[HSE] LaNbO4 (space group I41/a), +0.8% biaxial strain in the (001) plane: calculated smallest direct gap = 5.897 eV, elastic strain energy = 1.377 meV per atom, mean biaxial stress (tension positive) = 1.930 GPa; vs experiment: unstrained LaNbO4 (monoclinic fergusonite, C2/c): band gap 4.35 eV (powder, UV-vis diffuse reflectance)